{"compound": "K3NbSe4", "space_group": "I-43m, No. 217", "method": "PBEsol", "remark": "without LO-TO splitting", "highest zone-center phonon frequency [cm⁻¹]": 304}
{"compound": "Sc2ZrNbGe2", "space_group": "P-4m2, No. 115", "method": "LDA+SOC", "density of states within about 0.2 eV of the Fermi level [states/eV per atom]": 0.867}
{"compound": "KGaSe2", "space_group": "C2/c, No. 15", "system": "+1.6% biaxial strain in the (001) plane", "method": "r2SCANh", "calculated smallest direct gap [eV]": 3.530}
{"compound": "SrLa2O2F4", "space_group": "I4/mmm", "method": "PBEsol", "volume [Å³ per atom]": 14.5}
{"compound": "RbYSeTe", "space_group": "R3m, No. 160", "method": "SevenNet-0 (machine-learned potential)", "remark": "without LO-TO splitting", "highest zone-center phonon frequency [cm⁻¹]": 169}
{"compound": "Ga2AlN3", "space_group": "I-4m2, No. 119", "system": "+1.6% uniaxial strain along [110], other dimensions held", "method": "HSE06", "calculated band gap [eV]": 3.60, "lab value": "Ga2AlN3 (alloy, P63mc): band gap = 4.09 eV (film, photoluminescence peak)"}
{"compound": "Ir3Ge", "space_group": "I4/mcm, No. 140", "method": "r2SCAN+SOC", "calculated band gap [eV]": 0.00}
{"compound": "SnSe3", "space_group": "P4/mmm, No. 123", "method": "HSE06", "remark": "doubtful", "density of states within about 0.2 eV of the Fermi level [states/eV per atom]": 0.385, "mean Fermi velocity [10⁵ m/s]": 9.131}
{"compound": "hexagonal La2O3", "system": "-0.75% uniaxial strain along [1-100]", "method": "HSE06", "calculated smallest direct gap [eV]": 5.405, "energy relative to the unstrained cell [meV/atom]": 0.275, "uniaxial stress, positive in tension [GPa]": -0.638, "lab value": "La2O3 (C-form, Ia-3): optical gap = 5.6 eV (film, onset of strong absorption, UV absorption edge)"}
{"compound": "Zn2Sn2S3Se", "space_group": "R3m, No. 160", "method": "HSE06", "calculated band gap [eV]": 0.59}
{"compound": "YNi2P2", "space_group": "P-3m1, No. 164", "system": "on the lattice of ScNi2P2", "method": "r2SCAN+rVV10", "density of states within about 0.2 eV of the Fermi level [states/eV per atom]": 0.649}
{"compound": "Ga2NP", "space_group": "P3m1", "system": "+2.4% biaxial strain in the (10-10) plane", "method": "PBEsol", "remark": "doubtful: the average over energy may be far from the value at the Fermi level itself, and can even change the other way", "density of states within about 0.2 eV of the Fermi level [states/eV per atom]": 0.084}
{"compound": "BaCa", "space_group": "P-3m1, No. 164", "method": "PBEsol", "formation energy [eV per atom]": 0.05}
{"compound": "CsRbLiInH6", "space_group": "P3m1", "system": "+1.6% biaxial strain in the (0001) plane, other dimensions held", "method": "HISS+SOC", "calculated band gap [eV]": 2.92}
{"compound": "YNi4Ga", "space_group": "Cmmm", "method": "LDA", "volume [Å³ per atom]": 13.1}
{"compound": "Li2SrGeS4", "space_group": "I-42m, No. 121", "method": "HSE06+BSE", "refractive index at 589 nm with excitons": 2.362}
{"compound": "Cd4S3Se", "space_group": "I4/mmm", "method": "HSE06", "remark": "without LO-TO splitting", "highest zone-center phonon frequency [cm⁻¹]": 245}
{"compound": "MoNi3Zn2", "space_group": "P4/mmm, No. 123", "method": "r2SCAN", "resistivity at 300 K [μΩ cm]": 14.2}
{"compound": "MgY2HfO6", "space_group": "R-3", "system": "on the lattice of MgLa2HfO6", "method": "DD-RSH-CAM", "calculated band gap [eV]": 6.91}
{"compound": "MgCd2Te3", "space_group": "Cmc21, No. 36", "method": "r2SCAN", "calculated smallest direct gap [eV]": 1.837}
{"compound": "TlHgRhI6", "space_group": "P312, No. 149", "method": "PBEsol", "mean electron effective mass [electron masses]": 0.46}
{"compound": "MgPbTi2O6", "space_group": "Pmm2, No. 25", "method": "r2SCAN", "remark": "doubtful", "hole mass (harmonic mean over directions) [m_e]": 1.767}
{"compound": "Zn2Sn2Sb3P", "space_group": "C2, No. 5", "method": "PET-OMAD-S (machine-learned potential)", "formation energy [eV per atom]": -0.05}
{"compound": "V2Fe3Al", "space_group": "P4/mmm, No. 123", "method": "r2SCAN", "net magnetic moment [μB per atom]": 0.17}